Computed values

[GGA-PBE] HfSn3Se8 (space group P-4m2) (remark: doubtful: it includes the strain energy of another functional's geometry): energy of formation = -0.36 eV/atom
[r2SCAN+D3(BJ)] indium monotelluride (space group #160): calculated band gap = 0.52 eV; vs experiment: InTe (I4/mcm): band gap = 0.22 eV (polycrystal, optical absorption)
[r²SCAN] GaSc2B3Sb6 (space group P3m1): energy of formation = 0.18 eV/atom
[LDA] O3-sodium chromite (space group #166), -3% uniaxial deformation along [11̄00], cell otherwise fixed (remark: not the ground state): largest spin moment on one atom = 2.981 μB, energy relative to the unstrained cell = 9.470 meV/atom, uniaxial stress, positive in tension = -10.71 GPa